First-principles data

V2SiC [#123]
functional: PET-OMAD-S (machine-learned potential)
lowest q = 0 optical phonon frequency ν_opt (minus sign if imaginary): -161.0 cm^-1

CdCu2O3 [P3m1]
functional: DFT-PBE
calculated density: 5.990 g/cc
mean NN distance: 2.010 Å
a: 3.341 Å
unit-cell edge length c: 8.244 Å
average nearest-neighbor distance at the 4-coordinate Cu site: 1.997 Å

Sn2RbKO3 [#166], +0.8% biaxial strain in the (0001) plane
functional: PBE+D3(BJ)
theoretical lowest direct band-gap energy E_dir: 1.201 eV

ZrSiO4 [Imm2]
functional: MACE-MPA-0+D3(BJ) (machine-learned potential)
E_form: -3.04 eV atom⁻¹
experimental value: ZrSiO4 (phase not stated): formation enthalpy -2033.4 kJ/mol, or -3.5125 eV/atom (298 K)

AuNiMn2Sb2 [#160], at 8 GPa
functional: DFT-PBEsol
magnetic moment per atom: 1.45 Bohr magnetons per atom

TaBiCa2O6 [#25]
functional: DFT-PBE
electron effective mass: 2.46 mₑ

ordered Zr0.5Ti0.5Ge [#38], +0.75% uniaxial strain along [100]
functional: DFT-PBE
average volume per atom: 17.8 Å3/atom

simple cubic Sb
functional: DFT (LDA)
average volume per atom: 28.4 Å3/atom
experimental value: volume 31.55 Å³/atom (diffraction)

ordered In0.5Ga0.5S0.5Se0.5 [#156]
functional: MACE-MPA-0+D3(BJ) (machine-learned potential)
average volume per atom: 25.9 Å3/atom

ordered Sn0.25Si1.75GeC [#156]
functional: optB88-vdW
theoretical energy band gap: 0.00 eV

AlTiCo [#107]
functional: MACE-MPA-0 (machine-learned potential)
bulk modulus K: 135 GPa

NbZrPb2O6 [#225], +1.6% biaxial strain in the (001) plane
functional: DFT-PBEsol
average volume per atom: 14.0 Å3/atom

HfZr3O8 [I-42m]
functional: DFT-PBEsol
average volume per atom: 11.0 Å3/atom

InB5N6 [#189]
functional: PET-OMAD-S+D3(BJ) (machine-learned potential)
average volume per atom: 10.2 Å3/atom

Si6C4SnGe [P1]
functional: PET-OMat-S (machine-learned potential)
remark: without LO-TO splitting
highest-frequency Γ mode without LO–TO splitting: 748 cm^-1

MgZnSiGeO6 [R3], +0.5% uniaxial strain along [0001]
functional: rigid-ion Morse (force field)
average volume per atom: 9.5 Å3/atom